DFT results

Formula, Symmetry, Case, Theory, Cell volume per atom [A^3/atom], experimental value
Al3Tl4AgBa2, P-4m2, -, DFT-HSE06, 27.6, -
CoMn2TaO6, P1, -, DFT-PBEsol, 10.6, -
double perovskite MoFeBa2O6, -, (110)-plane biaxial strain: -0.8%, DFT-PBEsol, 12.7, unstrained MoFeBa2O6 (Fm-3m): volume = 13.13 Å³/atom (diffraction)
Sr2DyBiO6, Fm-3m, at 4 GPa, DFT-PBEsol, 14.9, -
PtZnLa2O6, R-3, -, DFT-r2SCAN, 12.6, -
Zn2CoMn, P4/mmm, -, rMS-RPBEl, 12.8, -
Co2PdPtNi5, P-1, P-1 order with 0% unlike pairs, EAM (force field), 11.7, -
Sn2Pb2S3Te, Pmm2, uniaxial strain ∥ [100]: -3.6%, PET-OMat-S (machine-learned potential), 28.2, -
CsPCl6, F-43m, -, PET-OMat-S (machine-learned potential), 36.0, -
ScPt5In2, I4/mmm, -, DFT-r2SCAN, 16.7, -
C6H4BrNO2, P1, at 2 gigapascals, rVV10, 10.4, -
ZnTl2F4, I4/mmm, -, DFT-HSE06, 17.5, -
ZnAg2Br2I2, P1, -, DFT-r2SCAN, 32.9, -
GaW3C2, P6_3/mmc, -, HSE03, 12.3, -
NiAuBa2Sb2, P-6m2, -, DFT-HSE06, 29.9, -
Li3NiBa2Si2, P3m1, -, DFT-PBEsol, 21.7, -